DFT results

Meep, on r2SCAN+D4 run on LaHg2 [P6/mmm] finished: wire-grid extinction ratio at 365 nm = 26.6 dB, wire-grid transmittance at 365 nm = 66 %
DFT-r2SCAN run on Rh1 Sr4 [Cmce] finished: width of the hyperbolic range of photon energy = 0.00 eV, chroma C* = 5, lightness L* = 77, redness a* = 1, yellowness b* = 5, least plasma energy over polarisations = 2.50 eV
Meep, on r2SCAN+rVV10 run on Ge2 Sc7 Te2 [Imm2] finished: wire-grid extinction ratio at 365 nm = 21.6 dB, wire-grid transmittance at 365 nm = 66 %
DFT-r2SCAN run on Ge1 La1 Pt1 Si1 [Cmcm], spin-restricted finished: volume = 20 Å³ per atom
PBEsol+DMFT at 600 K with no U on the anions run on calcite-type iron borate finished: photon energy at which an insulator's absorption reaches 5 per μm by DMFT = 4.0 eV, absorption coefficient at 633 nm by DMFT = 0.0 per μm, reflectance at 633 nm by DMFT = 9 %, gap of the paramagnet in DMFT's optics = 3.7 eV, solar absorptance of a 200 nm film by DMFT = 0.2 %
DFT-r2SCAN run on monoclinic V₆C₅ [C2/m] finished: resistivity at 300 K = 30 μΩ cm
DFT-r2SCAN run on YPd2Ga [Pnma] finished: highest vibration at Γ, without the longitudinal shift = 240 cm⁻¹, lowest optical vibration = 42 cm⁻¹, frequency of Y in step with its own copies = 129.1 cm⁻¹
DFT-r2SCAN run on Ge1 Pt3 [I4/mcm] finished: energy of formation = -0.3 eV per atom
DFT-r2SCAN run on N5 Zr8 [R3̄m] finished: bulk modulus = 186 GPa
DFT-r2SCAN run on Al1 Ga1 Te4 Zn1 [I4̄] finished: energy of formation = -0.5 eV per atom
Boltzmann equation in r2SCAN+rVV10, with Ag's mass set to 63.5 run on Y5AgTe4 [I4/m], temperature: 300, mass of: Ag, mass: 63.5 (remark: without scattering by electrons; metallic, and in good metals electrons carry most of the heat; the lattice part leaves out scattering by electrons, so may be too high) finished: lattice thermal conductivity along b at 300 K by the Boltzmann equation in r2SCAN, with one element's mass changed = 12.04 W/(m K), lattice thermal conductivity along c at 300 K by the Boltzmann equation in r2SCAN, with one element's mass changed = 18.03 W/(m K)
DFT-HSE06 run on Al1 Cu2 In1 S1 Se3 [P1] finished: computed least direct gap = 1.60 eV
DFT-r2SCAN run on Ga1 Pt1 Sm1 (101) [Pnma] finished: work function = 3.1 eV
r2SCAN+rVV10 run on NaMo3Se3 [P63/m] finished: density = 6.28 g/cm³, energy above competing phases = -31 meV/atom, cohesive energy = 4.63 eV/atom
DFT-r2SCAN run on cesium dihydrogen phosphite (102̄) [P2₁/c] finished: surface energy = 0.2 J/m²
DFT-r2SCAN run on ScHf5Si4 [P4/m] finished: volume = 18 Å³ per atom
Boltzmann equation in r2SCAN+rVV10 run on Ge2 Se3 [R3̄m] (remark: without scattering by electrons; metallic, and in good metals electrons carry most of the heat; the lattice part leaves out scattering by electrons, so may be too high) finished: ratio of the lattice thermal conductivity in r2SCAN with dispersion forces at 300 K in the best direction to that in the worst = 4.91, lattice thermal conductivity in its worst direction at 300 K by the Boltzmann equation in r2SCAN = 0.81 W/(m K), mean lattice thermal conductivity at 300 K by the Boltzmann equation in r2SCAN = 2.91 W/(m K)
Boltzmann equation in the hybrid HSE06 run on Ge2 O7 Sr2 Zn1 [P4̄2₁m] finished: mean width of the phonons, as a share of their frequency, in HSE06 at 300 K = 11.6 %
DFT-r2SCAN run on huttonite (thorium silicate) finished: shear modulus = 72 GPa, Young's modulus = 187 GPa
GW (G₀W₀@r2SCAN) run on silicon monosulfide [Cmc2₁] finished: computed band gap = 1.2 eV
DFT-HSE06 run on aluminum tantalate [C2/m] finished: computed band gap = 5.8 eV
r2SCAN, intrinsic part, bands filled at 300 K run on Ga1 Ta2 [I4/mcm] finished: spin Hall conductivity in r2SCAN with the spin along its own flow = 13 ħ/e S/cm, spin Hall conductivity in r2SCAN = -721 ħ/e S/cm
DFT-r2SCAN run on zirconium monosulfide [P4/nmm], wavelength: 930, thickness: 10 finished: contrast of the reflectance between polarisations at 930 nm = 34 points
isotropic Eliashberg theory in r2SCAN run on Mo1 Nb3 [Fm3̄m] finished: superconducting temperature by isotropic Eliashberg theory = 6.4 K [measured: Nb0.75Mo0.25 (alloy, bcc, Im-3m): superconducting temperature 3.4 K]
DFT-r2SCAN run on Li1 Pd6 Ti1 (110) [P4/mmm] finished: surface energy = 1.6 J/m²
DFT-HSE06 run on luzonite-type InGa₃N₄ finished: computed least direct gap = 2.16 eV, density = 6.40 g/cm³, energy above competing phases = 74 meV/atom [measured: InGa3N4 (alloy, P63mc): band gap 2.55 eV (film, 105 nm, 295 K, optical transmission)]
Meep, on r2SCAN run on C1 Ga1 Pr1 [Cmcm] finished: contrast of the mask's dense lines = 94.5 %, mask's difference in best focus between two pitches = 6.9 nm
r2SCANh run on K3 O6 Sb2 Sm1 [P3̄m1] (remark: 4f moments left out) finished: net moment = 0.0 μB per atom
DFT-r2SCAN run on alpha-bismuth arsenate (010) finished: surface energy = 0.5 J/m²
the bands' velocities (r2SCAN, with PBEsol's spin-orbit correction) run on MgPt5Si [P4/mmm] finished: plasma energy in r2SCAN, with any correction for spin-orbit coupling = 4.34 eV
DFT-r2SCAN run on Ag2 Au1 Hf2 [Cmcm] (remark: the magnetic order is undecided) finished: largest atomic moment = 0.39 μB, magnetisation = 0.17 T, size of the spin polarisation at Fermi level = 41 %, lead of parallel spins over the best other order = 4 meV per magnetic atom
r2SCAN, harmonic run on zinc-blende ZnO finished: lowest optical phonon at Γ (negative if imaginary) by r2SCAN = 391 cm⁻¹, highest phonon at Γ without the LO shift by r2SCAN = 391 cm⁻¹, lowest phonon among the waves that double the cell (negative if imaginary) by r2SCAN = 86 cm⁻¹, most imaginary phonon (negative, or 0 if there is none) by r2SCAN = 0 cm⁻¹, top of the phonon spectrum by r2SCAN = 563 cm⁻¹, mean phonon frequency by r2SCAN = 319 cm⁻¹ [measured: ZnO (P63mc): highest zone-centre phonon 552 cm⁻¹ (the silent B1 mode, at 10 K, by inelastic neutron scattering, on a single crystal)]